First-principles data

Sc$_{5}$RhPd$_{4}$ [P4/mmm, #123]; MACE-MPA-0 (machine-learned potential); bulk modulus K: 106 GPa
MgLiCuSnSTe3 [P1]; r²SCANh; computed direct band gap: 1.417 eV; median ħω of optical transitions: 5.026 eV
Sr$_{4}$Au$_{3}$Sb [I4/mmm, #139], biaxially strained by -2% in the (001) plane; PET-OMAD-S (machine-learned potential); mean atomic volume: 27.2 A^3/atom
In8As3Sb5 [C222], -2.4% uniaxial strain along [100], other dimensions held; PBEsol; computed bandgap energy: 0.00 eV
Ca$_{6}$Sc$_{2}$O [Fm$\bar{3}$m, #225]; r2SCAN; formation energy: -0.44 eV per atom
Sr4Mg4SnSb3 [Pm]; LDA; computed bandgap energy: 0.00 eV
Zr3TaMn8 [R3m], spins ferromagnetic; r2SCAN; total magnetic moment per atom: 0.83 μB/atom
ZrTiPd$_{2}$Si$_{2}$ [R3m, #160]; r²SCAN-L; reciprocal of the direction-averaged inverse hole effective mass: 0.738 m_e; median ħω of optical transitions: 2.602 eV
La$_{12}$PdAuIn$_{4}$ [P$\bar{6}$2m, #189], biaxially strained by -1.5% in the (0001) plane; r2SCAN (remark: doubtful); total energy per atom referenced to zero strain: 2.362 meV per atom
Ti2NbVSi4 [Pmmm], -3% biaxial strain in the (010) plane; HSE06; computed bandgap energy: 0.00 eV
B7N5P2 [I-4m2]; vdW-DF2 (remark: doubtful); reciprocal of the direction-averaged inverse hole effective mass: 0.348 m_e
Sc$_{4}$BiTe$_{2}$Se [I4/mmm, #139]; vdW-DF; density of states within about 0.2 eV of the Fermi energy: 0.608 states/eV per atom
antiperovskite Co$_{4}$N, -2% uniaxial strain parallel to [001]; MS-PBEl; computed bandgap energy: 0.00 eV
ordered GaAs$_{0.5}$P$_{0.5}$ [Pmc2$_{1}$, #26]; GAM; bulk modulus K: 65 GPa
Sc$_{4}$RuIr [I422, #97], at p = 4 GPa; PET-OMat-S (machine-learned potential); mean atomic volume: 19.4 A^3/atom
LiCuZnHfS4 [P222]; TPSS; conduction-band effective mass: 0.51 m_e
Zn2As2O7 [P-1]; MACE-MPA-0 (machine-learned potential); lowest zone-centre optic mode frequency (negative when imaginary): 57.73 1/cm
2H-YCuO$_{2}$, biaxially strained by +2.4% in the (10$\bar{1}$0) plane, cell otherwise fixed; HSE06; computed direct band gap: 4.146 eV
V$_{2}$CrFe [Fm$\bar{3}$m, #225]; HSE06 (remark: doubtful); average band velocity magnitude at E$_{F}$: 4.195 10⁵ m/s
Ni$_{2}$PdAl [P4/mmm, #123]; EAM (force field); elastic tensor component C$_{44}$: 57.72 GPa; Poisson's ratio (Hill): 0.341; longitudinal wave speed c$_{L}$ in a polycrystal: 4.386 km s⁻¹; v$_{t}$ (polycrystal): 2.156 km s⁻¹; θ$_{D}$ from the mean sound velocity: 302.4 K
ordered Rb$_{0.8}$Cs$_{0.2}$H [R$\bar{3}$m, #166]; SevenNet-0 (machine-learned potential); Hill shear modulus: 7.12 GPa; polycrystalline Young's modulus (Hill): 18.52 GPa; elastic tensor component C$_{11}$: 24.29 GPa; elastic tensor component C$_{12}$: 10.40 GPa; elastic tensor component C$_{13}$: 11.07 GPa; elastic tensor component C$_{33}$: 25.53 GPa
Cs$_{2}$MgIBr$_{3}$ [Immm, #71], at p = 1.5 GPa; r2SCAN; mean atomic volume: 37.2 A^3/atom
ScO2 [Fm-3m]; HSE06; computed bandgap energy: 0.00 eV
C$_{18}$H$_{12}$ClN$_{3}$O$_{3}$ [P$\bar{1}$, #2]; vdW-DF2; mean atomic volume: 10.4 A^3/atom [experiment: volume 10.51 Å³/atom (293 K, diffraction)]